manganese(II) bromide (No. 164) | DFT (LDA) | lattice constant a 3.718 Å | lattice constant c 6.051 Å; vs experimental value: a = 3.869 Å (CdI2 type)
RbSc(SeO3)2 (No. 186) | rVV10 | lattice constant a 5.700 Å | lattice constant c 11.815 Å; vs experimental value: a = 5.593, c = 12.233 Å (298 K, diffraction)
marcasite FeTe2 (Pnnm) | revPBE+D3 | lattice constant a 5.153 Å | lattice constant b 6.154 Å | lattice constant c 3.822 Å; vs experimental value: a = 5.29, b = 6.27, c = 3.86 Å (on the paper's own axes)
potassium triniobate (No. 63) | optB86b-vdW | lattice constant a 3.809 Å | lattice constant b 21.275 Å | lattice constant c 8.954 Å; vs experimental value: a = 3.799, b = 21.16, c = 8.903 Å (diffraction, on the paper's own axes)
Ba2V2Te2O11 (No. 11) | HSEsol | lattice constant a 7.448 Å | lattice constant b 7.606 Å | lattice constant c 9.509 Å | cell angle β 93.83 degrees
Tl4Nb2S11 (No. 2) | DFT-HSE06 | lattice constant a 8.201 Å | lattice constant b 9.200 Å | lattice constant c 13.364 Å | cell angle α 72.12 degrees | cell angle β 88.74 degrees | cell angle γ 84.50 degrees
YAuGe (No. 186) | rev-vdW-DF2 | lattice constant a 4.445 Å | lattice constant c 7.296 Å; vs experimental value: a = 4.406, c = 7.301 Å (single crystal, 295 K, single-crystal X-ray diffraction)
uranium trisilicide (No. 221) | DFT-r2SCAN | lattice constant a 4.026 Å; vs experimental value: a = 4.035 Å (Cu3Au type)